Simulation summary

According to PET-MAD-S 1.6 (machine-learned potential), Y5Cu4Ga [P4/mmm] (remark: without LO-TO splitting) has a maximum zone-center phonon frequency (no LO-TO splitting) of 168 cm⁻¹.
When SiSe2 (Ibam) is measured, the formation enthalpy is -180 kJ/mol (298 K, thermochemical tables). At the DFT (PBEsol) level, SiSe2 [C2/c] shows an E_f of -0.19 eV/atom.
According to DFT (PBEsol), ZrTa3 [Fm-3m] (on the lattice of TiTa3) has a mean nearest-neighbour distance of 2.823 angstrom and an average distance from the Zr site to its 8 nearest neighbors of 2.823 angstrom.
According to rVV10, La2SnI2 [R-3m] (remark: doubtful: the gap is so narrow that the bands may be inverted) has a hole effective mass m_h* harmonically averaged over directions of 0.644 m0.
At the hybrid DFT (HSE06) level, Li2HgSiSe3Te [P1] (P1 ordering, 67% unlike pairs) shows a calculated E_g of 2.73 eV.
At the DFT (r2SCAN) level, BaYMn4P4 [P4/mmm] (at 3 GPa) shows an electronic DOS in a window of about ±0.2 eV centered on the Fermi energy of 0.377 states/eV per atom, a spin polarization ratio near the Fermi energy of -8.97 % and a largest local spin magnetic moment μ_spin of 2.048 μB.
At the SevenNet-l3i5 (machine-learned potential) level, TaIrCu4 [F-43m] (remark: without LO-TO splitting) shows a maximum zone-center phonon frequency (no LO-TO splitting) of 394 cm⁻¹.
In the lab, unstrained Pb3Sb2O8 (phase not stated) shows a density of 6.58 g/cm³ (293 K). According to r²SCAN+rVV10, Pb3Sb2O8 [C2/m] (-3% (001) biaxial strain) has a lattice parameter along the a axis of 10.66 angstrom, a lattice constant b of 6.269 angstrom, a c-axis lattice parameter of 7.962 angstrom, a density ρ of 8.106 g/cm³, a mean nearest-neighbour distance of 2.023 angstrom and a smallest first-neighbour distance of antimony of 1.899 angstrom.
According to optB88-vdW, wolframite-type InVO4 [P2/c] (+2% equibiaxial strain in (100), other strain components zero) has a calculated E_g of 1.59 eV.
At the DFT-LDA level, ordered AlSb0.6As0.4 [C2] (remark: doubtful) shows a m_e* of 0.32 m0.
According to hybrid DFT (HSE06), Ti2NbTe4 [C2/m] has a calculated E_g of 0.00 eV.
According to HSE06+D3(BJ), Hf2PtS6 [R-3] has a calculated minimum vertical band gap of 2.384 eV.
According to WC, Hg2MgTe3 [P-3m1] has an electronic DOS in a window of about ±0.2 eV centered on the Fermi energy of 0.577 states/eV per atom.
At the M11 level, In5P2As2Sb [C2] shows a calculated minimum vertical band gap of 4.350 eV.
At the DFT (r2SCAN) level, Fe4Rh5Zn [P4/mmm] shows a volume per atom of 13.4 Å^3/atom.
At the r²SCAN+rVV10 level, Nb2GaSn3 [Fdd2] (in the Nb2Sn3Pb lattice) shows an electronic DOS in a window of about ±0.4 eV centered on the Fermi energy of 0.477 states/eV per atom.